First-principles data

At the PET-OMat-S (machine-learned potential) level, Ga4Al2P3As3 in Pm shows a lowest q = 0 optical phonon frequency ν_opt (minus sign if imaginary) of 57.30 1/cm.

According to PET-OMat-S (machine-learned potential), AgLiAl2Te4 in I-4 (remark: without LO-TO splitting) has a highest phonon wavenumber at q = 0 (without LO–TO splitting) of 319 1/cm.

At the DFT-PBEsol level, C54 TiGe2 in Fddd (-1.5% uniaxial strain along [010]) shows a V/N of 15.3 Å3/atom. In experiments on unstrained TiGe2 (Fddd), the volume is 15.97 Å³/atom (diffraction).

At the mBEEF level, C3H3BrN2S3 in P21/m (remark: doubtful: it includes the strain energy of another functional's geometry) shows a formation energy of 0.11 eV atom⁻¹.

According to DFT-r2SCAN, Zr2Hf2C3N in R-3m (constrained to the Zr2Ti2C3N lattice) has an average DOS within approximately ±0.2 eV of the Fermi level of 0.136 states/eV per atom.

According to GFN1-xTB (tight binding), ordered Sn0.6Si0.4 in R-3m (-1% biaxial strain parallel to (0001)) has a V/N of 28.4 Å3/atom.

At the SevenNet-0 (machine-learned potential) level, Ti4FeAu in P4/mmm shows an elastic tensor component C44 of 39.79 GPa, a νH of 0.405, a polycrystalline longitudinal sound velocity of 4.837 km/s, a vt (polycrystal) of 1.936 km/s and a θD from elastic constants of 261.0 K.

According to rev-vdW-DF2, TiPt2S2Se4 in P-3m1 (+1% biaxial strain parallel to (0001)) has a calculated energy gap of 0.00 eV.

According to PET-OMAD-S (machine-learned potential), Mg2Sc2Pt3 in R-3m (+3% biaxial strain parallel to (0001)) has a V/N of 18.9 Å3/atom.

At the DFT-HSE06 level, TiNi6Al in Pmm2 shows an average DOS within approximately ±0.2 eV of the Fermi level of 0.283 states/eV per atom.

At the MACE-MPA-0 (machine-learned potential) level, CsCu2P in I41/amd (remark: without LO-TO splitting) shows a highest phonon wavenumber at q = 0 (without LO–TO splitting) of 449 1/cm.

At the HSE06+D3 level, C5H4N2O3Se2 in P-1 (constrained to the C5H4N2O3S2 lattice) (remark: doubtful) shows a harmonic average of the effective mass of holes over crystal directions of 2.621 m₀.